Simulation summary

Task: estimate the r2SCAN result for tetragonal SrPd$_2$AsP (I4mm).
Answer: formation energy per atom -0.86 eV per atom

Q: What does r2SCAN give for tetragonal CoRh$_2$Pt (P4/mmm)?
A: The Co 3d PDOS at E$_F$ (states/eV/Co atom) is 0.72, the Rh 4d PDOS at E$_F$ (states/eV/Rh atom) is 0.87 and the Pt 5d PDOS at E$_F$ (states/eV/Pt atom) is 0.49.

Task: estimate the r2SCAN result for the 193Ir Mössbauer effect in hexagonal ZrRhIr (P6$_3$/mmc).
Answer: δ$_{IS}$ (Ir, rel. to Ir metal) 0.43 mm/s

Q: What does r2SCAN give for tetragonal Cu$_2$ZnO$_4$ (I4$_1$/a)?
A: The magnitude of the Zn quadrupole coupling constant is 15.5 MHz, the highest-frequency Zn NQR line is 4.64 MHz, the V$_{zz}$ at the O nucleus is -10.9 ×10²¹ V/m², the electric field gradient asymmetry η at the oxygen nucleus is 0.52, the magnitude of the O quadrupole coupling constant is 6.76 MHz and the highest-frequency O NQR line is 1.94 MHz.

Task: estimate the r2SCAN result for stannite-type copper zinc tin sulphide.
Answer: shear elastic modulus 31.9 GPa, elastic modulus (E) 84.1 GPa, negative ratio of transverse to axial strain 0.32, density 4.60 g/cc, K 77.4 GPa and elastic anisotropy index Aᵁ 0.94
In the lab, it shows a density of 4.567 g/cm³ (kesterite, powder, X-ray density, X-ray diffraction). In the lab, Cu2ZnSnS4 (ordered kesterite, I-4) shows a bulk modulus of 74 GPa (300 K, high-pressure powder XRD).

Q: What does r2SCAN+rVV10 give for trigonal EuMg$_5$Sb$_4$ (P$\bar{3}$m1)?
A: The unscreened plasma frequency is 0.48 eV, the r.m.s. Fermi speed is 1.99 ×10⁵ m/s, the λ × ρ$_0$ is 548 ×10⁻¹⁶ Ω m², the lowest plasma frequency ω$_p$ is 0.30 eV, the ħω_p (max) is 0.55 eV and the ρλ product along the best axis is 416 ×10⁻¹⁶ Ω m².

Task: estimate the r2SCAN+U result for Na2CoCl4 (Pnma).
Answer: ⟨q$_{Bader}$⟩(Na) 0.89 e, ⟨q$_{Bader}$⟩(Co) 1.23 e and ⟨q$_{Bader}$⟩(Cl) -0.75 e

Task: estimate the r2SCAN result for Ca3SiO4Cl2 (P21/c).
Answer: splitting of the top two valence bands 0.00 eV

Q: What does r2SCAN give for orthorhombic CsGdZnO$_3$ (Cmcm)?
A: The ΔE to next VB (same spin) is 0.00 eV.

Task: estimate the r2SCAN result for Y2Pt4Al3Si (P-4m2).
Answer: unscreened plasma frequency 3.87 eV, r.m.s. Fermi speed 5.71 ×10⁵ m/s, λ × ρ$_0$ 19.0 ×10⁻¹⁶ Ω m², lowest plasma frequency ω$_p$ 2.35 eV, ħω_p (max) 4.44 eV and ρλ product along the best axis 14.3 ×10⁻¹⁶ Ω m²

Q: What does r2SCAN give for orthorhombic cesium tetrafluoridobromate(III) (Immm)?
A: The V/N is 19.7 Å³ per atom.

Q: What does r2SCAN+U+rVV10 give for CuSeO3 (P21/m)?
A: The V/N is 13.7 Å³ per atom.
Experimentally, CuSeO3 (P-1) has a volume of 13.20 Å³/atom (diffraction).

Task: estimate the r2SCAN result for orthorhombic YSc$_2$Ag$_4$Si$_4$ (Immm).
Answer: average QTAIM atomic volume of Y 16.4 Å³, average QTAIM atomic volume of Sc 11.6 Å³, average QTAIM atomic volume of Ag 19.5 Å³ and average QTAIM atomic volume of Si 20.1 Å³

Q: What does r2SCAN give for cubic TiCoPtGa (F$\bar{4}$3m)?
A: The shear elastic modulus is 72.8 GPa, the elastic modulus (E) is 194 GPa, the negative ratio of transverse to axial strain is 0.33, the density is 11 g/cc, the K is 190 GPa and the elastic anisotropy index Aᵁ is 2.1.

Q: What does r2SCAN+SOC give for trigonal MnThBr$_6$ (P$\bar{3}$1m)?
A: The magnetic anisotropy constant K is 0.029 MJ/m³ and the magnetic anisotropy ΔE is 0.050 meV per magnetic atom.

Task: estimate the r2SCAN+U result for tetragonal CrTiTaO$_6$ (P4$_2$nm).
Answer: shear elastic modulus 114 GPa, elastic modulus (E) 295 GPa, negative ratio of transverse to axial strain 0.29, density 6.48 g/cc, K 233 GPa and elastic anisotropy index Aᵁ 1.5